With PBE, we obtain for Mg2SSe (space group P-4m2) (+2.4% biaxial strain in the (001) plane) a static dielectric constant of 7.2.
As measured, unstrained TiBaO3 (trigonal, R3m) has a static permittivity of 500 (173 to 203 K, approximate, below 1e8 Hz). With PBE, we obtain for rhombohedral TiBaO$_{3}$ (space group #160) (-1.5% strain along the [0001] axis, no transverse cell relaxation) (remark: doubtful) a static dielectric constant of 37.8.
Calculations on Ga$_{4}$P$_{3}$As (space group #38) (+1.5% strain applied along the [100] axis) with PBEsol (remark: doubtful) yield a static dielectric constant of 13.4.
In the lab, BaSe (Fm-3m) shows a static permittivity of 10.7. Calculations on rock-salt BaSe with r2SCAN yield a static dielectric constant of 12.3.
Measurements on ZnS (F-43m) find a static permittivity of 8.9 (300 K, oscillator fit to infrared reflectivity). Calculations on wurtzite ZnS (space group #186) with PBEsol yield a static dielectric constant of 8.9.
Calculations on MgCaAsI (space group #25) with PBE yield a static dielectric constant of 9.7.
With PBEsol, we obtain for CdMgTe$_{2}$ (space group #160) (remark: doubtful) a static dielectric constant of 9.6.
In experiments on unstrained SiO2 (amorphous, silica glass), the static permittivity is 3.8 (298 K). With PBEsol, we obtain for stishovite (SiO$_{2}$) (space group #136) (-3.6% strain along the [110] axis, no transverse cell relaxation) a static dielectric constant of 10.0.
In experiments on AlN (P63mc), the static permittivity is 8.9. With r2SCAN, we obtain for AlN a static dielectric constant of 8.2.
With PBEsol, we obtain for orthorhombic MgLiN (under biaxial strain of -3% in the (100) plane) a static dielectric constant of 10.9.
In the lab, YLaO3 (Pnma) shows a static permittivity of 29 (film, La2O3 and Y2O3 combined 1:1). Calculations on YLaO$_{3}$ (space group #164) (+3.6% (0001) biaxial strain, out-of-plane dimension fixed) with LDA yield a static dielectric constant of 40.2.
With r2SCAN, we obtain for MgNaAs (space group #129) (-0.5% strain applied along the [100] axis) a static dielectric constant of 15.6.
Calculations on InF$_{3}$ (space group #167) with PBEsol yield a static dielectric constant of 6.3.
As measured, unstrained BN (phase not stated) has a static permittivity of 7.1. Calculations on w-BN (space group #186) (+3% strain applied along the [0001] axis) with LDA yield a static dielectric constant of 6.9.
With PBEsol, we obtain for InGaAlP3 (space group P3m1) (remark: doubtful) a static dielectric constant of 12.5.
Calculations on BeZnSe2 (space group P3m1) with PBEsol yield a static dielectric constant of 8.8.
Calculations on ZnMg$_{2}$O$_{3}$ (space group #164) (-1.5% strain along the [0001] axis, no transverse cell relaxation) with PBEsol+D3(BJ) yield a static dielectric constant of 12.5.
As measured, unstrained SiC (3C, F-43m) has a static permittivity of 9.7 (298 K). With PBEsol, we obtain for 3C-SiC (space group #216) (under biaxial strain of +3% in the (110) plane) a static dielectric constant of 10.7.
Calculations on NaBaCeAsO6 (space group F-43m) (-1.5% biaxial strain in the (001) plane) with PBEsol yield a static dielectric constant of 33.1.
Measurements on unstrained KZnF3 (Pm-3m) find a static permittivity of 8.6 (single crystal, infrared reflectivity at room temperature). Calculations on cubic perovskite KZnF3 (space group Pm-3m) (-2.4% uniaxial strain along [001]) with PBE yield a static dielectric constant of 10.6.
Calculations on Ca$_{2}$H$_{2}$ClBr (space group #99) with PBE+D3(BJ) yield a static dielectric constant of 9.4.
With PBEsol, we obtain for RbKS3 (space group Cmc21) a static dielectric constant of 7.4.
With PBEsol, we obtain for Mg$_{3}$CdF$_{8}$ (space group #12) a static dielectric constant of 6.3.
Calculations on B3 BeS (-2% strain applied along the [001] axis) with PBEsol+D3(BJ)-ATM yield a static dielectric constant of 7.1.
In experiments on unstrained TiO2 (rutile, P42/mnm), the static permittivity is 100 (static). With PBE+D3(BJ)-ATM, we obtain for rutile TiO$_{2}$ (-2.4% strain applied along the [001] axis) a static dielectric constant of 446.8.
Calculations on AlBN$_{2}$ (space group #156) (under 5 GPa) with PBE yield a static dielectric constant of 9.6.
With PBEsol, we obtain for cubic CdRbF$_{3}$ a static dielectric constant of 17.9.
Calculations on Al$_{4}$SbAs$_{3}$ (space group #215) with PBEsol (remark: doubtful) yield a static dielectric constant of 12.6.
Calculations on CaNa$_{2}$OF$_{2}$ (space group #123) (under biaxial strain of -1% in the (001) plane) with PBEsol yield a static dielectric constant of 6.0.
Calculations on Ca$_{2}$SrF$_{6}$ (space group #139) (under biaxial strain of +2% in the (001) plane) with r2SCAN+D3(BJ) yield a static dielectric constant of 7.7.
With PBEsol, we obtain for SnHfSr$_{2}$O$_{6}$ (space group #12) (under 12 GPa) a static dielectric constant of 17.7.
With PBE, we obtain for NaLuO2 (space group I41/amd) (remark: doubtful) a static dielectric constant of 21.2.